Task: estimate the r²SCAN result for Si2AsPH2 in Pm.
Answer: theoretical density 2.30 g cm⁻³ and crystal binding energy relative to isolated atoms 3.45 eV/atom

Task: estimate the r²SCAN result for CdAl2Se4 (cadmium aluminum selenide) in Fd-3m.
Answer: volume per atom 22.9 Å³ per atom
When CdAl2Se4 (I-4) is measured, the volume is 25.20 Å³/atom (diffraction).

Q: What does rev-vdW-DF2 give for BNI in Cmc21?
A: The computed band gap is 0.73 eV.

Task: estimate the r2SCAN+U result for Sm2CoMnO6 in P21/c.
Answer: theoretical density 7.46 g cm⁻³ and decomposition energy ΔEd (compound minus competing phases) -55 meV atom⁻¹

Q: What does r²SCAN give for EuRh3B2 in P6/mmm?
A: The site magnetic moment (max.) is 6.74 μ_B, the magnetization is 1.01 T, the unsigned degree of spin polarisation at EF is 41 % and the min(E_non-FM) − EFM is 11 meV per magnetic atom.
Experiment gives EuRh3B2 (phase not stated) a saturation moment per atom of 0.0933 μB (ground state).

Q: What does diffusion Monte Carlo on cohesion (with LDA's fixed nodes) give for MgBe2P2 in P-3m1?
A: The atomisation energy per atom calculated with diffusion QMC is 3.55 eV/atom.

Q: What does r2SCAN+rVV10 give for HgV2O6 (mercury(II) metavanadate) in C2/m?
A: The compression modulus is 91 GPa.

Q: What does r²SCAN give for RhGeS in P21/c?
A: The ΔHf is -0.57 eV/atom.

Q: What does HSE give for HfF4 (hafnium tetrafluoride) in Pnma?
A: The computed minimum direct band gap is 8.36 eV.

Task: estimate the r2SCAN+rVV10 result for Ag2PdBr4 in C2/m.
Answer: theoretical density 5.92 g cm⁻³, decomposition energy ΔEd (compound minus competing phases) 34 meV atom⁻¹ and crystal binding energy relative to isolated atoms 2.77 eV/atom

Q: What does r2SCAN+rVV10 give for NbMoS2Br2 in Imm2 (no spin)?
A: The volume per atom is 21.5 Å³ per atom.

Q: What does HSE give for 1T-Li2MnO2?
A: The volume per atom is 9.1 Å³ per atom.
In experiments on Li2MnO2 (P-3m1), the volume is 9.38 Å³/atom (diffraction).

Task: estimate the r2SCAN+rVV10 result for La4Sn2ICl3 in P3m1.
Answer: ΔHf -1.81 eV/atom

Task: estimate the GGA-PBE result for MgAlSiN3 in Cc.
Answer: volume per atom 10.8 Å³ per atom

Task: estimate the r2SCAN+U result for Mn3Cr3O8 in C2/m.
Answer: theoretical density 4.90 g cm⁻³ and decomposition energy ΔEd (compound minus competing phases) 10 meV atom⁻¹

Task: estimate the G₀W₀@r2SCAN result for NaPF6 (sodium hexafluorophosphate) in R-3 (start: r²SCAN).
Answer: minimum direct gap from r²SCAN-based G₀W₀ 13.73 eV and direct QP gap minus fundamental QP gap (G_0W_0 from r2SCAN) 0.08 eV

Q: What does r²SCAN give for Li2RhBi in F-43m?
A: The magnetic moment per atom is 0.00 Bohr magnetons per atom.

Q: What does r²SCAN give for Sr2Ge5N8 in P1?
A: The volume per atom is 14.5 Å³ per atom.

Q: What does HSEsol give for RbLuHfO4 in Pmc21?
A: The volume per atom is 14.0 Å³ per atom.

Task: estimate the r²SCAN result for NaTl2Bi in P4/mmm.
Answer: magnetic moment per atom 0.00 Bohr magnetons per atom

Task: estimate the PBEsol, harmonic result for RbK2Cd3Sb3 in P-62m (element: K).
Answer: lowest non-acoustic phonon frequency at Γ using the PBEsol functional (negative values denote imaginary modes) 29 cm-1, PBEsol wavenumber of the highest mode at q = 0 with no LO-TO correction 179 cm-1, min ωph(q) over cell-doubling q (PBEsol, < 0 if imaginary) 21 cm-1, most negative imaginary-mode wavenumber calculated with the PBEsol functional (0 if none) 0 cm-1, maximum lattice vibrational frequency at the PBEsol level 179 cm-1 and ⟨ωph⟩ from PBEsol 88 cm-1

Q: What does r²SCAN give for ScF3 (scandium fluoride) in P-3m1?
A: The volume per atom is 11.9 Å³ per atom.
In the lab, ScF3 (Pm-3m) shows a volume of 16.15 Å³/atom (300 K, diffraction).

Task: estimate the r2SCAN+U result for Cr2O3 (chromia) in C2/m.
Answer: computed minimum direct band gap 2.25 eV
As measured, Cr2O3 (corundum, R-3c) has a smallest direct gap of 3.2 eV (film, 300 K, UV-Vis-IR absorption).

Q: What does r2SCAN+rVV10 give for AlO(OH) (aluminum oxyhydroxide) in P21?
A: The magnetic moment per atom is 0.00 Bohr magnetons per atom.